formula & symmetry & case & theory & remark & result & measured \\
\hline
defect chalcopyrite CdGa2Se4 & I-4 & neutral Cd vacancy, under +3% of biaxial strain in the (001) plane, 35-atom cell & PBEsol & doubtful: the moment doesn't fit the electron count, so bands are partly filled on this k-mesh & theoretical largest spacing between adjacent energy levels near the Fermi level 1.165 eV; theoretical energy gap between occupied and unoccupied states 0.000 eV & undoped CdGa2Se4 (defect chalcopyrite, I-4): band gap 2.43 eV (298 K) \\
Ti$_2$NCl & No. 187 & substitutional O impurity at the N site, 1 in 9 & PBE & - & substitution energy -1.7 eV & - \\
wurtzite InN & No. 186 & (11$\bar{2}$0)-oriented surface, 7.0 Å film & LDA & - & γ$_{surf}$ 1.6 J m-2 & - \\
Ti$_3$MoN$_2$ & No. 44 & (010)-oriented surface, 6.2 Å film & MACE-MPA-0 (machine-learned potential) & - & γ$_{surf}$ 1.9 J m-2 & - \\
stishovite (SiO$_2$) & No. 136 & (100)-oriented surface, 8.4 Å film & r2SCAN & - & theoretical VBM–CBM gap 5.6 eV & bulk SiO2 (P42/mnm): optical gap 8.75 eV (single crystal, 290 K, optical absorption threshold) \\
Cs$_2$PbSnBr$_5$Cl & No. 38 & - & PBEsol & - & ΔE$_f$ -1.4 eV atom⁻¹ & - \\
TiCoNiSi$_6$ & No. 156 & neutral antisite Ti on the Ni sublattice, 36-atom cell & PBE & - & electronic density of states near the Fermi level (within about 0.4 eV) 0.381 states/eV per atom & - \\
InGaAlAs$_3$ & No. 156 & (11$\bar{2}$0)-oriented surface, 8.3 Å film & PBE & - & ⟨d$_{NN}$⟩ 2.499 Å; separation of the film's two opposite outermost atomic planes 7.176 Å; shortest interatomic distance d$_{min}$ 2.454 Å & - \\
Zr$_2$PtNi & No. 11 & - & PBE & - & lattice parameter a 5.399 Å; lattice parameter b 4.206 Å; c-axis lattice parameter 6.752 Å; mass per unit volume 9.965 g/cm³; ⟨d$_{NN}$⟩ 2.721 Å; angle between the a and c axes of the conventional cell 108.5 ° & - \\
MgSn$_2$O$_3$ & No. 11 & neutral vacant Mg site, 24-atom cell & PBE+D3(BJ) & - & theoretical largest spacing between adjacent energy levels near the Fermi level 0.830 eV; theoretical energy gap between occupied and unoccupied states 0.000 eV & - \\
Mo$_2$CoS$_4$ & No. 12 & (001)-oriented surface, 16.1 Å film & PBE & - & electronic density of states near the Fermi level (within about 0.2 eV) 0.599 states/eV per atom & - \\
Ag$_2$Ni$_3$Sn$_2$ & No. 8 & (010)-oriented surface, 10.0 Å film & PBEsol & - & γ$_{surf}$ 1.2 J m-2 & - \\
Ge2N2O & Cmc21 & (010) surface, 8.7 Å film & PBE & - & ionization potential 6.5 eV & - \\
LiFeP & No. 129 & (100)-oriented surface, 7.3 Å film & PBEsol & doubtful & ⟨d$_{NN}$⟩ 2.308 Å; separation of the film's two opposite outermost atomic planes 5.531 Å; shortest interatomic distance d$_{min}$ 2.129 Å & - \\
tetragonal barium tin tetrafluoride & - & atomically thin sheet, layer count 2 & HSE06@PBE & - & ionization potential 6.3 eV & - \\
NiAl & No. 198 & (001)-oriented surface, 6.9 Å film & PW91 & - & γ$_{surf}$ 1.7 J m-2 & - \\
IrCo$_6$ & No. 148 & (10$\bar{1}$1)-oriented surface, 4.2 Å film & PBEsol & - & electronic density of states near the Fermi level (within about 0.2 eV) 1.393 states/eV per atom; spin polarisation near the Fermi level -49.18 %; maximum site-projected spin moment 1.934 Bohr magnetons & - \\
PdNi2 & P-3m1 & - & vdW-DF-cx & - & electronic density of states near the Fermi level (within about 0.2 eV) 1.775 states/eV per atom; avg. Fermi velocity v$_F$ 2.406 10⁵ m/s; spin polarisation near the Fermi level -78.14 %; maximum site-projected spin moment 0.729 Bohr magnetons & - \\
TaWMoP$_3$ & No. 156 & neutral vacant W site, 24-atom cell & PBEsol & - & avg. 1NN radial relaxation around the defect (+ outward, − inward) -0.083 Å; largest displacement of a host atom 0.091 Å & - \\
orthorhombic BaI$_2$ & No. 62 & (001)-oriented surface, 10.8 Å film & SevenNet-0+D3(BJ) (machine-learned potential) & - & γ$_{surf}$ 0.3 J m-2 & - \\
ordered RbTe$_{0.5}$S$_{0.5}$ & No. 143 & substitutional Bi impurity at the Te site (site 3 of 3), 1 in 9 & PBE & - & substitution energy 1.7 eV & - \\
ThCr2Si2-type LaNi$_2$As$_2$ & - & (101)-oriented surface, 3.8 Å film & r2SCAN & - & γ$_{surf}$ 0.9 J m-2 & - \\
zinc-blende AlP & F-43m & As substituting for P, 1 in 27 & PBE & - & lattice parameter a 5.521 Å; average distance from the dopant site to its 4 nearest neighbors 2.450 Å; volume change per atom 0.436 % & - \\
Hf$_2$Ti$_7$ & No. 38 & (010)-oriented surface, 13.6 Å film & LDA & - & γ$_{surf}$ 2.3 J m-2 & - \\